Computed values

* triclinic CaGeO4 (space group P-1, triclinic): r²SCAN maximum local magnetic moment 0.60 μ_B, magnetization 0.02 T, lowest energy among non-FM spin configurations, referenced to FM -3 meV per magnetic atom
* rhombohedral Mg7VO8 (space group R-3m, rhombohedral): r2SCAN+U maximum local magnetic moment 2.17 μ_B, magnetization 0.00 T, lowest energy among non-FM spin configurations, referenced to FM -291 meV per magnetic atom
* orthorhombic Sr2RuO5 (space group Pnma, orthorhombic): r²SCAN maximum local magnetic moment 0.89 μ_B, magnetization 0.00 T, lowest energy among non-FM spin configurations, referenced to FM -9 meV per magnetic atom
* tetragonal BaLaV2O6 (space group I-4m2, tetragonal): r2SCAN+U maximum local magnetic moment 1.35 μ_B, magnetization 0.00 T, lowest energy among non-FM spin configurations, referenced to FM -13 meV per magnetic atom
* tetragonal YMnNiGe2 (space group P4/nmm, tetragonal): r²SCAN maximum local magnetic moment 3.60 μ_B, magnetization 0.00 T, absolute DOS spin polarization at EF 0.00 %, lowest energy among non-FM spin configurations, referenced to FM -107 meV per magnetic atom
* tetragonal Mn5Al2Si3 (space group P4/nmm, tetragonal): r²SCAN maximum local magnetic moment 3.81 μ_B, magnetization 0.00 T, absolute DOS spin polarization at EF 2 %, lowest energy among non-FM spin configurations, referenced to FM -30 meV per magnetic atom
* triclinic BiNbO5 (space group P-1, triclinic): r2SCAN+rVV10 maximum local magnetic moment 0.58 μ_B, magnetization 0.02 T, lowest energy among non-FM spin configurations, referenced to FM -9 meV per magnetic atom
* orthorhombic Sc5MgSi (space group Pbcm, orthorhombic): r²SCAN (remark: the magnetic order is undecided) maximum local magnetic moment 0.08 μ_B, magnetization 0.05 T, absolute DOS spin polarization at EF 35 %, lowest energy among non-FM spin configurations, referenced to FM 1 meV per magnetic atom
* trigonal Mn4Ta2O9 (space group P-3c1, trigonal): r2SCAN+U maximum local magnetic moment 4.22 μ_B, magnetization 0.00 T, lowest energy among non-FM spin configurations, referenced to FM -40 meV per magnetic atom; vs lab value: ordered moment 4.8 μB (trigonal corundum-derived, for Mn, 1 K, powder neutron diffraction)
* trigonal ScNb3Fe8 (space group P3m1, trigonal): r²SCAN maximum local magnetic moment 2.63 μ_B, magnetization 1.13 T, absolute DOS spin polarization at EF 33 %, lowest energy among non-FM spin configurations, referenced to FM 7 meV per magnetic atom
* FeNb2O7 (space group C2/c): r2SCAN+U+rVV10 (remark: the magnetic order is undecided) maximum local magnetic moment 3.30 μ_B, magnetization 0.41 T, lowest energy among non-FM spin configurations, referenced to FM 0.0 meV per magnetic atom
* cubic Sr2NiO4 (space group Fd-3m, cubic): r²SCAN maximum local magnetic moment 2.03 μ_B, magnetization 0.44 T, absolute DOS spin polarization at EF 100 %, lowest energy among non-FM spin configurations, referenced to FM 7 meV per magnetic atom
* monoclinic Ba2CuCoN2 (space group P2/c, monoclinic): r²SCAN maximum local magnetic moment 1.45 μ_B, magnetization 0.00 T, lowest energy among non-FM spin configurations, referenced to FM -215 meV per magnetic atom
* monoclinic ZnMn2SiS5 (space group P21, monoclinic): r2SCAN+rVV10 maximum local magnetic moment 4.12 μ_B, magnetization 0.00 T, lowest energy among non-FM spin configurations, referenced to FM -90 meV per magnetic atom
* orthorhombic CaRu2Se5 (space group Pmmn, orthorhombic): r²SCAN maximum local magnetic moment 0.27 μ_B, magnetization 0.00 T, absolute DOS spin polarization at EF 0.00 %, lowest energy among non-FM spin configurations, referenced to FM -11 meV per magnetic atom
* orthorhombic Mg2MnWN4 (space group Pmn21, orthorhombic): r²SCAN maximum local magnetic moment 3.88 μ_B, magnetization 0.00 T, lowest energy among non-FM spin configurations, referenced to FM -56 meV per magnetic atom